DFT results

## SnZrSe2Te2, freestanding sheet, -3% biaxial strain in its plane
GGA-PBEsol results
mean density of states in a window of roughly ±0.2 eV centred on EF: 0.259 states/eV per atom
strain energy per atom: 17.36 meV per atom
avg. in-plane σ2D (tension > 0): -2.167 N/m

## GaCuSSe (#9), at 8 GPa
RPBE results
calculated Eg: 1.1 eV
observed: GaCuSSe (I-42d) at ambient pressure: band gap 2.08 eV (experimental value quoted from Samanta)